Calculated properties

Calculations on Ti2AlInN (P2/c) (2:2 superlattice) with r2SCAN yield a formation energy from the elements of -0.9 eV per atom. With r2SCAN, we obtain for molybdenum diarsenide (MoAs2) (P6_3/mmc) a volume of 19 Å3/atom. Experimentally, MoAs2 (C2) has a volume of 16.77 Å³/atom (diffraction).